Simulation summary

hafnium niobium titanium carbide (Hf2NbTi2C5) [Imm2], +1% (001) biaxial strain by PET-OMat-S (machine-learned potential) => strain energy per atom 3.682 meV atom⁻¹, mean in-plane normal stress in the tension-positive convention 5.128 GPa
Fe-Mn-Pt compound Fe5Mn3Pt2 [R-3m] by DFT-PBE => D_calc 10.85 g/cc, average nearest-neighbor distance ⟨d_NN⟩ 2.476 angstrom, unit-cell parameter a 4.163 angstrom, unit-cell parameter c 25.53 angstrom, mean Mn-site bond distance (CN = 8) 2.524 angstrom
Sb2OS2 (antimony oxysulfide), nanosheet by DFT-r2SCAN => IP 5.60 eV
cesium lithium gallium chloride (Cs2LiGaCl6) [P4/mmm] by DFT-PBE => electron band mass 0.69 mₑ
Tl2Ga2SeTe3 [Fmm2] by DFT-PBE (remark: doubtful: the k-points may have missed a band edge, or a crossing of bands) => computed E_gap 0.29 eV
gallium vanadium carbide (GaVC2) [P3m1], +1% (0001) biaxial strain by DFT-PBE => strain energy per atom 1.631 meV atom⁻¹, mean in-plane normal stress in the tension-positive convention 2.673 GPa
Ta2O5 (tantala) [Pmmn] by HSE06@PBE => computed lowest direct bandgap 4.560 eV; vs experimental value: Ta2O5 (Amm2): band gap = 4.0 eV (powder, diffuse reflectance)
tin silicide (SnSi2) [I-4m2], -0.8% (110) biaxial strain by DFT-PBEsol => minimum optical phonon frequency ω_min at the Γ point (imaginary modes negative) 60.31 cm⁻¹
LiCo5O8 [Pmna] by PBE+U => highest spin moment of any atom 2.930 μ_B
manganese platinum selenide (MnPtSe2) [P-3m1] by DFT (LDA) => net magnetization 0.00 μB per atom
ordered Ge1.5Si1.5N4 [P-6], -2% (0001) biaxial strain by DFT-PBEsol => out-of-plane strain ε_⊥ for the (0001) orientation 0.936 %
CdCl2 (cadmium chloride), nanosheet, +3% in-plane uniaxial strain perpendicular to the shortest lattice vector, other dimensions fixed by DFT-HSE06 => computed E_gap 5.21 eV